Calculated properties

Q: What does HSE06@PBE give for InGaN2 (R3m) (-1% uniaxial strain along [0001])?
A: The calculated direct band gap is 1.233 eV.
In the lab, In0.5Ga0.5N (alloy, wurtzite, P63mc) shows a band gap of 1.75 eV (film, 295 K, optical absorption).